Simulation summary

In the lab, GaSe (P-6m2) shows an ionisation energy of 5.4 eV (ultraviolet photoemission in ultrahigh vacuum). At the LDA level, a freestanding sheet of 4H-gallium selenide (1 layer) shows a VBM depth below vacuum of 5.77 eV.

At the r2SCAN+D4 level, SrAg3Ga2 in P6/mmm shows a near-Fermi-level density of states (DOS, window half-width ≈ 0.4 eV) of 0.427 states/eV per atom.

At the HSEsol level, the (101) surface of Ti3Cu2 in I4/mmm (12.0 Å film) (remark: doubtful: it includes the strain energy of another functional's geometry) shows a surface formation energy of 2.39 J/m².

At the HSE06 level, a (110) slab of Pd3Te (about 14 Å thick, with Zr for the outermost Pd) shows a calculated band-gap energy of 0.00 eV.

At the HSE06 level, InGa2Al5N8 in P3m1 shows a calculated width of the largest electronic gap close to EF of 2.727 eV and a calculated E_gap (HOMO-LUMO) of 2.727 eV.

According to HSE06, the (100) surface of Zr3Se2 in I4/mmm (5.5 Å film) has a WF of 3.58 eV.

At the HISS level, the (110) surface of Co4Ga3Al in P4/mmm (6.0 Å film) shows a calculated band-gap energy of 0.00 eV.

According to r²SCAN, the (110) surface of Ba3Mg4La in P4/mmm (8.8 Å film) has a near-Fermi-level density of states (DOS, window half-width ≈ 0.2 eV) of 1.230 states/eV per atom.

At the HSE06 level, a Cu_Mn center in Rb2MnSe2 in Ibam (1 in 6) (remark: not the ground state) shows a calculated width of the largest electronic gap close to EF of 1.928 eV, a calculated E_gap (HOMO-LUMO) of 0.587 eV, a total spin moment per cell of 24 Bohr magnetons and a largest atomic spin magnetic moment of 4.517 Bohr magnetons.

According to r²SCAN, the (110) surface of PtAu5Ag4 in P4/mmm (8.1 Å film) has an avg. NN distance rNN of 2.831 Å, a separation of the film's two opposite outermost atomic planes of 6.218 Å and a minimum atomic pair distance r_min of 2.758 Å.

At the r2SCAN+rVV10 level, a Re_Sc center in thortveitite (scandium disilicate) in C2/m (1 in 8) shows a substitution energy of 9.03 eV.

According to PBEsol, BaAu2SiS2Se2 in P21212 has a formation enthalpy of -0.80 eV/atom.

According to LDA, the (001) surface of monoclinic germanium dioxide (4.4 Å film) has an EA of 5.64 eV.

According to PBEsol, Ti5RhPd4 in P4/mmm has a lowest zone-center optical phonon frequency (negative if imaginary) of 51.85 1/cm.

According to HSE06, Rb2LiCoCl6 in P-3m1 has an atomic volume of 25.8 Å³/atom.

According to MACE-MPA-0 (machine-learned potential), NiAgCu4 in P-3m1 has a lowest zone-center optical phonon frequency (negative if imaginary) of 47.60 1/cm.

According to r2SCAN+rVV10, the (11-20) surface of PtNiAl3 in P3m1 (8.2 Å film) has a WF of 4.88 eV.

According to PBEsol, P substituting for Sb in Al5AsSb4 in I-4 (1 in 16) has a substitution energy of -0.65 eV.

According to PBEsol, Al substituting for Mg (next to 6 Mg and 8 Zn) in Mg5PtZn4 in P4/mmm (1 in 20) has a substitution energy of 0.18 eV.

According to r2SCAN+D3(BJ), Zn substituting for Se (site 2 of 2) in γ-InSe in R3m (1 in 14) (remark: doubtful) has a total spin moment per cell of 0.250 Bohr magnetons and a largest atomic spin magnetic moment of 0.018 Bohr magnetons.

At the EAM (force field) level, the (10-11) surface of Ti8Ta6Al in R-3 (11.8 Å film) shows a surface formation energy of 1.94 J/m².

At the WC level, a Sb_Se[0] center (site 2 of 2) in In4SbSe3 in I4/mmm (32-atom cell) shows a near-Fermi-level density of states (DOS, window half-width ≈ 0.4 eV) of 0.315 states/eV per atom.

At the MACE-MPA-0 (machine-learned potential) level, Zr substituting for Hf in Hf4Mn in I4/m (1 in 20) shows a substitution energy of 0.05 eV.

According to HSE06, a (110) slab of Y3Zn2Ga (about 8 Å thick, with Sn for the outermost Ga) has a WF of 3.83 eV.

At the r²SCAN level, an As_N center in Zr2InN MAX phase (1 in 8) shows a near-Fermi-level density of states (DOS, window half-width ≈ 0.4 eV) of 0.398 states/eV per atom.

According to SevenNet-0 (machine-learned potential), a neutral Mg-on-Pb antisite (site 1 of 2) in MgPb4Se5 in C2/m (30-atom cell, from the pure elements) has a ΔEf of -1.14 eV.

At the rev-vdW-DF2 level, Pb substituting for Ir in Cr3Ir in Pm-3n (1 in 8) shows a near-Fermi-level density of states (DOS, window half-width ≈ 0.4 eV) of 1.318 states/eV per atom.

At the r2SCAN+SOC level, a (0001) slab of Li (lithium) (about 15 Å thick, with Mg for the outermost Li) shows a WF of 3.98 eV.

According to HSE06, the (110) surface of Nb5Pd4As4 in I4/m (7.4 Å film) has a WF of 4.16 eV.

Experiment gives Sr2CeIrO6 (P21/c) a volume of 14.07 Å³/atom (diffraction). According to MACE-MPA-0 (machine-learned potential), double perovskite Sr2CeIrO6 has an atomic volume of 14.4 Å³/atom.

At the vdW-DF2 level, an Y_Sc center (10-fold site) in Sc2RuZn4 in P4/nmm (1 in 8) shows a near-Fermi-level density of states (DOS, window half-width ≈ 0.4 eV) of 0.455 states/eV per atom.

According to r²SCAN, CsAcTe2 in R-3m has a calculated width of the largest electronic gap close to EF of 2.237 eV and a calculated E_gap (HOMO-LUMO) of 2.237 eV.